DFT results

Gd2CoIr5Pt4 (space group Immm) was studied in GGA-PBEsol, where its incompressibility equals 227 GPa.

Within PET-OMat-S (machine-learned potential), Sc3YAl8 (space group P3m1) is found to have an incompressibility of 84 GPa.

Within GGA-PBEsol, In2CCl2 (space group P-3m1) is found to have an incompressibility of 21 GPa.

Within PET-OMat-S (machine-learned potential), CdBeZn2S4 (space group P3m1) is found to have an incompressibility of 67 GPa.

Zn4Sn2TeSe5 (space group C2/m) was studied in MACE-MPA-0 (machine-learned potential), where its incompressibility equals 36 GPa.

Within r²SCAN, Mg3SnSe4 (space group Cmmm) is found to have an incompressibility of 63 GPa.

Within PET-MAD-S 1.6 (machine-learned potential), Sn7Ge3Pb2 (space group P3m1) is found to have an incompressibility of 43 GPa.

Within SevenNet-0 (machine-learned potential), La3SnO (space group Pm-3m) is found to have an incompressibility of 67 GPa.

Within rVV10, VSnS2Se2 (space group P-3m1) is found to have an incompressibility of 39 GPa.

Within GGA-PBEsol, Ti5Pd (space group Cmmm) is found to have an incompressibility of 133 GPa.

Within GGA-PBEsol, Mn3Ga2Al (space group Cmmm) is found to have an incompressibility of 151 GPa.

Ca2Sb2O7 (space group P-1) was studied in PET-OMat-S (machine-learned potential), where its incompressibility equals 74 GPa. Experimentally, Ca2Sb2O7 (Imma) has a bulk modulus of 154.6 GPa (295 K, high-pressure X-ray diffraction to 9.23 GPa).

FeCo4Pd (space group P2/m) was studied in GGA-PBEsol, where its incompressibility equals 223 GPa.

Within GGA-PBEsol, SrAg2GaSn (space group Imm2) is found to have an incompressibility of 63 GPa.

Ti4GeC2Sb (space group P-6m2) was studied in PET-OMAD-S (machine-learned potential), where its incompressibility equals 148 GPa.

Within GGA-PBEsol, YTa2Rh3 (space group P4/mmm) is found to have an incompressibility of 158 GPa.

YAgSSe (space group Cmm2) was studied in PET-OMat-S (machine-learned potential), where its incompressibility equals 58 GPa.

Within GGA-PBEsol, Cs2ZnO2 (space group I4/mmm) is found to have an incompressibility of 26 GPa.

Sc2MoAl3 (space group R-3m) was studied in HSE, where its incompressibility equals 115 GPa.

BaSr2La (space group P4/mmm) was studied in r²SCAN, where its incompressibility equals 14 GPa.

MgHfPtZn (space group F-43m) was studied in GGA-PBEsol, where its incompressibility equals 134 GPa.

Within GGA-PBEsol, Na2TiF6 (space group P-31m) is found to have an incompressibility of 44 GPa.

SrPt2Au3 (space group P6/mmm) was studied in BEEF-vdW, where its incompressibility equals 100 GPa.

Within GGA-PBEsol, Ru3CuAl2 (space group P4/mmm) is found to have an incompressibility of 227 GPa.